First-principles data

MACE-MPA-0 (machine-learned potential) predicts that Al$_6$Ni$_5$Rh (space group P4/mmm) has a bulk modulus of 176 GPa.
PET-OMat-S (machine-learned potential) gives CrNiTi2O6 (space group R3) (remark: not the ground state) a lowest zone-center optical phonon frequency (negative if imaginary) of -123.7 cm-1.
MACE-MPA-0 (machine-learned potential) gives AlCdBaSi$_2$ (space group P3m1) a lowest zone-center optical phonon frequency (negative if imaginary) of 66.97 cm-1.
DFT-PBE gives Bi$_2$Au$_4$Na (space group R$\bar{3}$m) an average DOS within approximately ±0.2 eV of the Fermi level of 0.286 states/eV per atom.
DFT-PBE gives In$_6$Co$_5$Tm$_7$Si$_3$ (space group P$\bar{6}$) (remark: 4f levels left out) a calculated E$_{CBM}$ − E$_{VBM}$ over the mesh k-points only (may exceed the true E$_g$, taken as 0 if below 0.1 eV) of 0.00 eV.
hybrid DFT (HSE06) gives GaAlSb2 (space group P-4m2) a calculated electronic band gap of 1.29 eV.
DFT-PBEsol gives Co$_5$RuZrGe$_6$ (space group Cmm2) (biaxially strained by -3% in the (010) plane) a V/N of 12.7 A^3/atom.
GFN1-xTB (tight binding) gives cubic diamond (C) (-1.5% uniaxial strain parallel to [110]) a V/N of 5.5 A^3/atom. When unstrained C (Fd-3m) is measured, the volume is 5.67 Å³/atom (diffraction).